[PBEsol] InS (Pnnm): volume = 23.1 Å³ per atom [experiment: volume 23.29 Å³/atom (diffraction)]